trigonal calcium magnesium nitride (P3̄m1, No. 164); QSGW with the vertex; Eg (QSGW with vertex corrections) 3.92 eV; minimum vertical gap Eg,dir at the vertex-corrected QSGW level 3.92 eV; vs measured: band gap = 3.2 eV (trigonal P-3m1, powder, 300 K, diffuse reflectance)
trigonal CF₂Y₂ (P3̄m1, No. 164); QSGW with the vertex; Eg (QSGW with vertex corrections) 2.37 eV; minimum vertical gap Eg,dir at the vertex-corrected QSGW level 2.44 eV
trigonal SSeZr (P3m1, No. 156); QSGW with the vertex; Eg (QSGW with vertex corrections) 1.58 eV; minimum vertical gap Eg,dir at the vertex-corrected QSGW level 2.25 eV; vs measured: SSeZr (P-3m1): band gap = 1.46 eV (single crystal, n-type, approximate)
rhombohedral CaN₂Sn (R3̄m, No. 166); QSGW with the vertex; Eg (QSGW with vertex corrections) 3.07 eV; minimum vertical gap Eg,dir at the vertex-corrected QSGW level 3.12 eV; vs measured: band gap = 2.3 eV (UV-vis diffuse reflectance)
cubic cesium hydride (Pm3̄m, No. 221); QSGW with the vertex; Eg (QSGW with vertex corrections) 5.02 eV; minimum vertical gap Eg,dir at the vertex-corrected QSGW level 5.02 eV; vs measured: CsH (Fm-3m): band gap = 4.4 eV (at zero pressure)